Simulation summary

* Mo₂C (molybdenum carbide) (space group Pbcn), (100) biaxial strain, ε = +1%: HSE06 calculated energy band gap 0.00 eV [experiment: unstrained Mo2C (alpha-Mo2C, orthorhombic, Pbcn): band gap = 0 eV (a metal, no gap)]
* SnTiO₃ (tin titanium oxide) (space group I4/m): r2SCAN calculated energy band gap 1.51 eV [experiment: SnTiO3 (R-3): band gap = 1.82 eV (powder, diffuse reflectance)]
* C₁₀H₁₄N₄NiO₁₀ (space group P1̄): rVV10 (remark: doubtful) directional harmonic mean hole mass ⟨1/mh*⟩⁻¹ 6.733 m₀
* H₂Mg₂O₃ (space group P3̄m1): rev-vdW-DF2 ρ_calc 2.731 g/cm3, mean NN distance 1.452 angstrom, cell parameter a 3.070 angstrom, unit-cell edge length c 7.347 angstrom, Mg-site bond length averaged over the 6 nearest neighbours 2.106 angstrom
* Cu₉In₂Ge (copper indium germanide) (space group I4/mmm), I4/mmm ordering, 67% unlike pairs: PBEsol volume per atom 13.2 Å3/atom
* Ag₂O (silver oxide) (space group P4₂/mnm): SevenNet-l3i5 (machine-learned potential) formation energy per atom 0.03 eV/atom [experiment: Ag2O (Pn-3m): formation enthalpy = -31.1 kJ/mol (298.15 K)]
* LiVSe₂ (lithium vanadium selenide) (space group R3m), (0001) biaxial strain, ε = -0.75%: HSE06 average electron effective mass 0.71 m₀
* Ga₄Al₃In₃P₄Sb₆ (space group Cm), at p = 1.5 GPa: HSE06 cell parameter a 34.52 angstrom, lattice parameter b 4.200 angstrom, unit-cell edge length c 7.270 angstrom, ρ_calc 4.923 g/cm3, mean NN distance 2.487 angstrom, minimum first-shell coordination distance d_min of Ga 2.353 angstrom
* LuTaSe₄ (lutetium tantalum selenide) (space group P2/c), at p = 0.5 GPa: WC calculated energy band gap 0.49 eV
* Rh4CuNiAl6 (space group C2/m): HSE06 calculated energy band gap 0.00 eV
* Pb₃SnCd₂S₆ (lead tin cadmium sulfide) (space group P3̄m1): PBEsol directional harmonic mean hole mass ⟨1/mh*⟩⁻¹ 0.773 m₀
* TaTi3Si2 (space group Fmm2): PBEsol (remark: doubtful: the average over energy may be far from the value at the Fermi level itself, and can even change the other way) electronic density of states near the Fermi level (within about 0.2 eV) 0.530 states/eV per atom
* Sr₅Se₂S₂Te (space group Immm): HSE06 calculated energy band gap 2.84 eV
* V₃Si₅Ge (space group C2): r2SCAN+SOC electronic density of states near the Fermi level (within about 0.2 eV) 0.545 states/eV per atom
* InNbP₂O₈ (space group C2/m), at p = 9 GPa: Hartree-Fock calculated energy band gap 7.01 eV
* intermetallic TaAl (space group Pm3̄m): HISS electronic density of states near the Fermi level (within about 0.2 eV) 0.750 states/eV per atom